Calculated properties

Crystal & Space group & System & Method & Remark & Result & measured \\
\hline
ordered Mg$_{0.25}$Cd$_{0.25}$Zn$_{0.5}$O & P3m1 & ε$_{biax}$ = -0.75% in the (0001) plane & PBE+D3(BJ) & - & reciprocal of the direction-averaged inverse hole effective mass 0.590 m₀ & - \\
EuO$_3$Ti & Pm-3m & uniaxially strained by +2% along [110] & GGA-PBE & doubtful & density of electronic states g(E) within roughly 0.2 eV on either side of the Fermi level 0.787 states/eV per atom; spin polarisation of the electronic states near the Fermi level 73.74 % & - \\
CoFeNi & P2/m & uniaxially strained by +0.8% along [001] & MACE-MPA-0 (machine-learned potential) & - & volume 11.4 Å^3/atom & - \\
La$_2$O$_6$TiV & P4/mmm & - & GGA-PBE & - & density of electronic states g(E) within roughly 0.2 eV on either side of the Fermi level 0.467 states/eV per atom; spin polarisation of the electronic states near the Fermi level 24.74 %; largest atomic spin magnetic moment 1.500 μB & - \\
BiNiY & F-43m & lattice parameters set to YPtBi values & GGA-PBE & - & largest atomic spin magnetic moment 0.000 μB & - \\
ordered Sn$_{0.5}$Ge$_{0.5}$Se & - & atomically thin sheet, -1% uniaxial strain along the shortest lattice vector & DFT-LDA & - & minimum optical phonon frequency ω$_{min}$ at the Γ point (imaginary modes negative) 63.44 cm⁻¹ & - \\
AgCoO$_2$ & R-3m & lattice parameters set to NaCoO$_2$ values & r²SCAN & - & bulk modulus K 304 GPa & - \\
Pb2HfTiO6 & P4/mmm & at 3 GPa & SevenNet-0 (machine-learned potential) & - & volume 13.3 Å^3/atom & - \\
ordered Zr$_{0.5}$Ti$_{1.5}$Te$_2$P & - & atomically thin sheet & GGA-PBEsol & - & cell parameter a 3.635 Å; lattice constant b 6.303 Å; average nearest-neighbor distance ⟨d$_{NN}$⟩ 2.595 Å; z$_{max}$ − z$_{min}$ of the atomic positions 6.415 Å; shortest Ti–X distance (X in the first shell) 2.439 Å; longest Ti bond length in the first coordination shell 2.809 Å & - \\
CuNi$_2$Sn & F-43m & under 6 GPa pressure & PET-OMat-S (machine-learned potential) & - & volume 12.9 Å^3/atom & CuNi2Sn (Fm-3m) at ambient pressure: volume = 13.05 Å³/atom (diffraction) \\
MnP-type AsFe & - & - & DFT-LDA & - & density of electronic states g(E) within roughly 0.4 eV on either side of the Fermi level 0.829 states/eV per atom; largest atomic spin magnetic moment 0.849 μB & ordered moment = 0.5 μB (MnP type, for Fe, double-helical spin order) \\
ordered Zr$_{0.25}$Ti$_{0.75}$Si & Pmm2 & - & DFT-LDA & - & cell parameter a 3.630 Å; lattice constant b 7.413 Å; unit cell dimension c 4.436 Å; theoretical density 4.829 g/cc; average nearest-neighbor distance ⟨d$_{NN}$⟩ 2.583 Å & - \\
ordered Sr$_{0.5}$Ca$_{0.5}$ZrO$_3$ & P4/mmm & - & GGA-PBE & - & computed energy gap 3.32 eV & - \\
CuBiO2 & P4mm & - & PBE+D3(BJ) & - & theoretical density 8.918 g/cc; average nearest-neighbor distance ⟨d$_{NN}$⟩ 2.120 Å; cell parameter a 4.061 Å; unit cell dimension c 3.439 Å; avg. NN distance at the Cu site (4 neighbors) 2.053 Å & - \\
HIV & P6$_3$/mmc & under 8 GPa pressure & GGA-PBE & - & density of electronic states g(E) within roughly 0.2 eV on either side of the Fermi level 1.040 states/eV per atom; spin polarisation of the electronic states near the Fermi level 100 %; largest atomic spin magnetic moment 2.407 μB & - \\
Hf$_2$KO$_6$Sc & C2/m & - & MACE-MPA-0 (machine-learned potential) & - & formation enthalpy -3.32 eV/atom & - \\